When SmHO (P4/nmm) (light: 405, lifetime: 1, gap: HSE06, bands: semilocal) is calculated with HSE06, without spin-orbit coupling (remark: 4f levels left out), the computed band gap in the cell is 3.01 eV.
When ordered TlTe0.5S1.5 (Pnma) is calculated with HSE06, with r2SCAN's spin-orbit correction, the computed band gap in the cell is 1.60 eV. In experiments on TlTe0.5S1.5 (Pnma), the smallest direct gap is 1.61 eV (UV/Vis/NIR absorption).